DFT results

crystal & space group & measured & theory & calculated Eg (direct) [eV] \\
\hline
wurtzite ZnTe & P63mc & ZnTe (P63mc): band gap = 2.3 eV (nanostructure, micro-photoluminescence of single nanowires at room temperature) & GW (G₀W₀@PBE) & 2.339 \\